Within r²SCAN, the (10-10) surface of Ca2SnTe3 (space group P-3m1) (11.6 Å film) is found to have an ionization energy of 3.8 eV.
Experimentally, the (101) surface of TiO2 (I41/amd) has an ionisation energy of 8.07 eV ((101) face, photoelectron spectroscopy). Within GGA-PBEsol, the (101) facet of anatase titanium(IV) oxide (space group #141) (d_slab = 14.0 Å) is found to have an ionization energy of 7.5 eV.
Within DFT-LDA, the (110) surface of CsAuSe3 (space group C2/c) (11.0 Å film) is found to have an ionization energy of 5.0 eV.
Within DFT-LDA, the (112̄0) facet of ordered In₁.₅Al₀.₅O₃ (space group #187) (d_slab = 5.1 Å) is found to have an ionization energy of 6.2 eV.
Within r²SCAN, a sheet of Sn3ZnO4 (space group Amm2) (2 layers) (remark: doubtful) is found to have an ionization energy of 4.4 eV.
Within HISS, the (100) surface of GdCuO3 (space group Pnma) (6.2 Å film) is found to have an ionization energy of 7.3 eV.
Within r²SCAN, the (010) facet of ordered Mg₀.₅Cd₀.₅S (space group #8) (d_slab = 10.2 Å) is found to have an ionization energy of 6.5 eV.
Within TASK, the (10-10) surface of Pb2CdSe2Te (space group P-3m1) (11.1 Å film) is found to have an ionization energy of 5.0 eV.
Within HSE, the (001) surface of BaCu2Se2 (space group Pnma) (21.3 Å film) is found to have an ionization energy of 3.4 eV.
The (010) facet of Zn₃SSe₂ (space group #9) (d_slab = 5.9 Å) was studied in HISS, where its ionization energy equals 6.7 eV.
The (100) facet of KPdH (space group #63) (d_slab = 8.2 Å) was studied in r²SCAN, where its ionization energy equals 3.1 eV.
Within GGA-PBEsol, the (100) facet of MgGaAs (space group #5) (d_slab = 11.1 Å) is found to have an ionization energy of 4.5 eV.
Within HSE, the (110) facet of wolframite-type zinc molybdenum oxide (d_slab = 3.6 Å) is found to have an ionization energy of 8.7 eV.
A sheet of Hf₂ZrSnS₈ (space group #12) (thickness of 2 layers) was studied in BEEF-vdW, where its ionization energy equals 6.9 eV.
Within r²SCAN, the (110) facet of cesium sodium iron chloride double perovskite (d_slab = 10.9 Å) is found to have an ionization energy of 6.6 eV.
The (100) surface of Al5P2As3 (space group C2) (13.3 Å film) was studied in HSE, where its ionization energy equals 5.3 eV.
Within HSE, the (001) facet of Y₂PbTe₄ (space group #12) (d_slab = 6.8 Å) is found to have an ionization energy of 5.9 eV.
Within MS-B86bl, a (100) film of Rb3NiO2 (about 9 Å thick, with Cs for the outermost Rb) is found to have an ionization energy of 1.1 eV.
The (010) facet of lapieite (CuNiSbS₃) (d_slab = 3.7 Å) was studied in r²SCAN, where its ionization energy equals 5.3 eV.
Within GGA-PBEsol, the (110) facet of Cu₂CdSiS₂Te₂ (space group #42) (d_slab = 11.5 Å) is found to have an ionization energy of 5.3 eV.
Within HISS, a sheet of BaBi₂O₄ (space group #166) (thickness of 2 layers) is found to have an ionization energy of 5.3 eV.
Within r²SCAN, the (100) facet of Zn₂SiO₄ (zinc orthosilicate) (space group #121) (d_slab = 11.8 Å) is found to have an ionization energy of 8.0 eV.
A sheet of WMoS2Te2 (space group Pm) (2 layers) was studied in r2SCAN+rVV10 (remark: doubtful), where its ionization energy equals 6.0 eV.
Within SG4, the (010) facet of CdHg₂S₂Se (space group #36) (d_slab = 3.6 Å) is found to have an ionization energy of 5.4 eV.
A sheet of Y2OBr2 (space group C2/m) (1 layer) was studied in DFT-LDA, where its ionization energy equals 4.5 eV.
The (110) surface of K2Li2SnTe4 (space group Fmm2) (17.3 Å film) was studied in HSE, where its ionization energy equals 5.9 eV.
In the lab, CdSe (wurtzite, P63mc) shows an ionisation energy of 6.62 eV (photothreshold). Within r²SCAN, the (100) facet of CdSe (cadmium(II) selenide) (space group #59) (d_slab = 6.5 Å) is found to have an ionization energy of 6.0 eV.
Within HSE, a (110) film of MgC2 (about 14 Å thick, with Si for the outermost C) is found to have an ionization energy of 6.0 eV.
Within DFT-LDA, a neutral Sc antisite on the Bi site in a sheet of ScBiTe₃ (periodic cell with 35 atoms) (remark: doubtful) is found to have an ionization energy of 6.1 eV.
A sheet of PbAt2 (space group P63mc) (1 layer) was studied in rVV10, where its ionization energy equals 6.0 eV.
Within WC, the (100) facet of Lu₂Te₃ (lutetium sesquitelluride) (space group #70) (d_slab = 8.4 Å) is found to have an ionization energy of 4.9 eV.
Within HSE, the (110) facet of Sr₂OTe (space group #63) (d_slab = 16.2 Å) is found to have an ionization energy of 4.7 eV.